{"formula": "RbMg4Sn3(001) surface", "sg": "P4/mmm, no. 123", "xc": "r²SCAN", "surface energy [J/m2]": 0.57}
{"formula": "Li2SrSnSe4", "sg": "I-42m, no. 121", "xc": "r²SCAN+rVV10", "energy of formation [eV/atom]": -1.32}
{"formula": "Sr3Bi2O6", "sg": "I4/mmm, no. 139", "xc": "r²SCAN", "theoretical band gap [eV]": 0.66}
{"formula": "GdY3V4O16", "sg": "C222, no. 21", "xc": "r²SCAN+U", "energy of formation [eV/atom]": -3.21}
{"formula": "Sr4Nb5O15", "sg": "C2/m", "xc": "r²SCAN", "bulk modulus [GPa]": 196}
{"formula": "NiAsO3", "sg": "P1", "xc": "r²SCAN+U", "energy of formation [eV/atom]": -1.16}
{"formula": "Ca2In(210) surface", "sg": "Pnma, no. 62", "xc": "r²SCAN", "work function [eV]": 3.09}
{"formula": "SrAlSiN3(100) surface", "sg": "P2_1, no. 4", "xc": "r²SCAN", "ionization energy [eV]": 3.60}
{"formula": "ZrNiAl-type ScRuSi", "xc": "r²SCAN, at 300 K with vibrations", "volume at 300 K with vibrations by r2SCAN [Å³ per atom]": 15.49}
{"formula": "Li3CaGa2", "sg": "C2/m", "xc": "r²SCAN", "energy given off on taking up N2 [eV per molecule]": 5.38, "mass that the first step takes up as N2 [%]": 2.3}
{"formula": "Cu3SiTe4(001) surface", "sg": "I-42m, no. 121", "xc": "r²SCAN+rVV10", "work function [eV]": 5.14}
{"formula": "Fe5Cr(PO4)6", "sg": "C2/m, no. 12", "xc": "r²SCAN+U", "density [g/cm³]": 3.87, "energy above competing phases [meV/atom]": 4}
{"formula": "alpha-TeO2", "sg": "P4_12_12, no. 92", "xc": "diffusion Monte Carlo on cohesion (with LDA's fixed nodes, against r²SCAN)", "correction by diffusion Monte Carlo to the cohesive energy [eV per atom]": -0.20}
{"formula": "chalcopyrite LiAlTe2", "xc": "r²SCAN+rVV10", "density [g/cm³]": 4.05, "energy above competing phases [meV/atom]": -56, "cohesive energy [eV/atom]": 3.42}
{"formula": "half-Heusler MgPdSb", "xc": "the RPA on the volume (on r²SCAN's orbitals)", "volume by the RPA [Å³ per atom]": 20.45}
{"formula": "RaSbO2I", "sg": "Cmcm, no. 63", "xc": "r²SCAN+rVV10", "bulk modulus [GPa]": 40}
{"formula": "Ba3V2O8(11-20) surface", "sg": "R-3m, no. 166", "xc": "r²SCAN+rVV10", "surface energy [J/m2]": 0.85}
{"formula": "ScNi4Sn", "sg": "F-43m, no. 216", "xc": "r²SCAN", "net moment [μB/atom]": 0.00}
{"formula": "ErNiAl4", "sg": "Cmcm", "xc": "r²SCAN", "volume [Å³/atom]": 16.8}
{"formula": "Rb2Sr3I8", "sg": "R-3m, no. 166", "xc": "diffusion Monte Carlo on cohesion (with LDA's fixed nodes)", "cohesive energy by diffusion Monte Carlo [eV per atom]": 3.26}
{"formula": "Bi2TeS2", "sg": "R-3m, no. 166", "xc": "r²SCAN+rVV10", "net moment [μB/atom]": 0.00}
{"formula": "GdZnGe(10-14) surface", "sg": "P6_3/mmc, no. 194", "xc": "r²SCAN", "work function [eV]": 3.85}
{"formula": "LaAgZnAs2", "sg": "P2_1/m, no. 11", "xc": "HSE06", "theoretical band gap [eV]": 0.68}
{"formula": "ScPd2Si2(102) surface", "sg": "I4/mmm, no. 139", "xc": "r²SCAN", "work function [eV]": 4.19}
{"formula": "Ag2CdBr4", "sg": "Cmmm, no. 65", "xc": "HSE06", "theoretical least direct gap [eV]": 2.29}
{"formula": "KLiTe", "sg": "P4/nmm, no. 129", "xc": "HSE06", "theoretical least direct gap [eV]": 3.28}
{"formula": "LiFeP", "sg": "P4/nmm", "case": "no spin", "xc": "r²SCAN", "density [g/cm³]": 3.96, "cohesive energy [eV/atom]": 3.75, "states at Fermi level [per eV per atom]": 0.454}
{"formula": "AuGaSe2", "sg": "I-42d", "xc": "r²SCAN+rVV10", "energy of formation [eV/atom]": -0.35}
{"formula": "Sn2O3", "sg": "R-3, no. 148", "case": "scheme: MBD-FI, parts: layers", "xc": "HSE06 without dispersion (on r²SCAN+rVV10's structures)", "exfoliation energy in HSE06 without a dispersion term [meV/Å²]": -1.3}
{"formula": "AgVO2(SeO3)", "sg": "Pbcm, no. 57", "xc": "r²SCAN+U", "density [g/cm³]": 4.83, "energy above competing phases [meV/atom]": -14}
{"formula": "MnSnTeO6", "sg": "P321, no. 150", "measured": "ordered moment 5.1 μB (chiral trigonal, MnSb2O6 type, for Mn, 3 K, neutron powder diffraction), saturation moment per atom 0.5444 μB (chiral trigonal, MnSb2O6 type, powder, 2.5 K, pulsed-field magnetisation)", "xc": "r²SCAN+U", "remark": "the magnetic order is undecided", "largest atomic moment [μB]": 4.23, "magnetisation [T]": 0.18, "lead of parallel spins over the best other order [meV per magnetic atom]": -4}
{"formula": "Sc2SCl2", "sg": "C2/m, no. 12", "xc": "r²SCAN", "density [g/cm³]": 2.98, "energy above competing phases [meV/atom]": -12, "states at Fermi level [per eV per atom]": 0.42}